[HSE06@PBE] NaN3 (space group R-3m), at 1.5 GPa: theoretical energy band gap = 5.20 eV
[r2SCAN] B2 TiRu (space group Pm-3m), +1% biaxial strain in the (001) plane: intrinsic resistivity at 300 K = 5.7 μΩ cm
[AM05] rutile-type O2Si: hole effective mass (harmonic mean over directions) = 1.216 m_0
[PET-OMat-S (machine-learned potential)] Cl2CsI (space group R-3m): atomic volume = 39.1 Å³ per atom; vs expt.: volume 35.27 Å³/atom (diffraction)